{"compound": "Ag5Zn4", "space_group": "I4/mmm", "method": "BEEF-vdW", "remark": "doubtful: it includes the strain energy of another functional's geometry", "E_f [eV per atom]": 0.02}
{"compound": "In2Te3", "space_group": "Cmc2_1, orthorhombic", "system": "-0.5% (001) biaxial strain", "method": "r²SCAN+D3(BJ)", "E(ε) − E(0) [meV atom⁻¹]": 0.337, "mean in-plane normal stress in the tension-positive convention [GPa]": -0.295}
{"compound": "Pt2Cu3Al5", "space_group": "P4/mmm, tetragonal", "system": "+3.6% strain applied along the [110] axis", "method": "MACE-MPA-0 (machine-learned potential)", "E(ε) − E(0) [meV atom⁻¹]": 5.464, "stress along the uniaxial loading direction (positive for tension) [GPa]": 3.427}
{"compound": "ScAuNiGa", "space_group": "P6_3mc, hexagonal", "method": "PBEsol", "density of states within about 0.2 eV of the Fermi energy [states/eV per atom]": 0.501}
{"compound": "CrFe4Rh", "space_group": "F-43m, cubic", "method": "r2SCAN", "remark": "doubtful", "bulk modulus B0 [GPa]": 181}
{"compound": "GeSiC", "space_group": "I-4m2, tetragonal", "system": "+3% (001) biaxial strain", "method": "r2SCAN", "unit-cell parameter a [angstrom]": 3.484, "unit-cell edge length c [angstrom]": 14.37, "calculated density [g/cm³]": 4.292, "average nearest-neighbor distance ⟨dNN⟩ [angstrom]": 2.066, "d_min(C–first shell) [angstrom]": 2.010, "d_max from C to its first coordination shell [angstrom]": 2.058}
{"compound": "MoRu12", "space_group": "Im-3, cubic", "system": "+1.5% (001) biaxial strain", "method": "MGGAC", "density of states within about 0.4 eV of the Fermi energy [states/eV per atom]": 1.120}
{"compound": "SrTa4O11", "space_group": "P6_322, hexagonal", "system": "at 16 GPa", "method": "HSE06", "volumetric strain [%]": -7.492}
{"compound": "AgCNSe", "space_group": "Pnnm, orthorhombic", "method": "r2SCAN", "hole effective mass mh* harmonically averaged over directions [m_e]": 0.696}
{"compound": "K2HfClBr5", "space_group": "I4mm, tetragonal", "method": "HSE06", "computed bandgap energy [eV]": 4.37}
{"compound": "Cd2Zn4SeTe5", "space_group": "P3m1, trigonal", "method": "PET-OMat-S (machine-learned potential)", "second-order elastic constant C44 [GPa]": 15.49, "polycrystalline Poisson's ratio ν (Hill average)": 0.306, "longitudinal wave speed cL in a polycrystal [km/s]": 3.404, "S-wave velocity of the polycrystalline material [km/s]": 1.799, "Debye characteristic temperature from elastic data [K]": 191.1}
{"compound": "BeZnSe2", "space_group": "Cc, monoclinic", "method": "r2SCAN", "volume per atom [Å³ per atom]": 19.8}
{"compound": "CsCuBr2", "space_group": "P4/nmm, tetragonal", "method": "PBEsol", "remark": "doubtful", "hole effective mass mh* harmonically averaged over directions [m_e]": 1.197}
{"compound": "Nb5Te4", "space_group": "I4/m, tetragonal", "method": "PBEsol", "volume per atom [Å³ per atom]": 21.1, "expt.": "volume 21.63 Å³/atom (diffraction)"}
{"compound": "NaSrHfNbO6", "space_group": "P4_2/mmc, tetragonal", "method": "MACE-MPA-0 (machine-learned potential)", "volume per atom [Å³ per atom]": 13.6}
{"compound": "YSc2In2N5", "space_group": "C2/c", "method": "MACE-MPA-0 (machine-learned potential)", "Voigt–Reuss–Hill shear modulus [GPa]": 107.6, "Young's modulus (Voigt–Reuss–Hill average) [GPa]": 267.5, "maximum zone-centre vibrational frequency of the computational cell [cm^-1]": 571.4, "energy difference ΔE with respect to the Imm2 ordered configuration [meV atom⁻¹]": -13.46, "polycrystalline Poisson's ratio ν (Hill average)": 0.243, "longitudinal wave speed cL in a polycrystal [km/s]": 7.142}
{"compound": "Mg6SeS2Te3", "space_group": "P31m, trigonal", "system": "+1% (0001) biaxial strain", "method": "r2SCAN", "E(ε) − E(0) [meV atom⁻¹]": 1.311, "mean in-plane normal stress in the tension-positive convention [GPa]": 0.756}
{"compound": "Mn3Co3Ni", "space_group": "I4mm, tetragonal", "method": "MACE-MPA-0 (machine-learned potential)", "remark": "not the ground state; without LO-TO splitting", "ω_max(Γ) [cm^-1]": 198}
{"compound": "Sr3CaS4", "space_group": "P4/mmm, tetragonal", "method": "r2SCAN", "E_f [eV per atom]": -2.45}
{"compound": "NbGeW2Si2", "space_group": "Amm2, orthorhombic", "method": "r²SCAN+SOC", "density of states within about 0.2 eV of the Fermi energy [states/eV per atom]": 0.552}
{"compound": "Pb2MgHgTe4", "space_group": "Cmmm", "method": "r2SCAN", "calculated density [g/cm³]": 7.423, "average nearest-neighbor distance ⟨dNN⟩ [angstrom]": 2.998, "unit-cell parameter a [angstrom]": 8.953, "b [angstrom]": 12.87, "unit-cell edge length c [angstrom]": 4.465, "mean distance between the magnesium site and the 6 closest atoms [angstrom]": 3.120}
{"compound": "Sc2RuPd", "space_group": "Fm-3m", "method": "PET-OMat-S (machine-learned potential)", "volume per atom [Å³ per atom]": 17.2}
{"compound": "Ta5Nb5Mn2", "space_group": "Pmm2, orthorhombic", "system": "Pmm2-ordered, unlike-pair fraction 34%", "method": "MACE-MPA-0 (machine-learned potential)", "volume per atom [Å³ per atom]": 17.0}
{"compound": "C2H3As", "space_group": "Cmc2_1, orthorhombic", "method": "HSE12", "computed minimum direct band gap [eV]": 4.380}